compound & space group & theory & computed band gap Eg [eV] & experiment \\
\hline
Ba₂ZnIn₂ & C2/m, No. 12 & r2SCAN meta-GGA & 0.0 & - \\
trigonal Se & P3121 & GW (G0W0 from r2SCAN) & 1.7 & band gap = 1.8 eV (hexagonal selenium, quoted experimental value) \\
Sc₁₂Ni₆In & Im3̄, No. 204 & r2SCAN meta-GGA & 0.0 & - \\
RbPbMn₂Cl₈ & P3̄, No. 147 & HSE06 hybrid DFT & 0.6 & - \\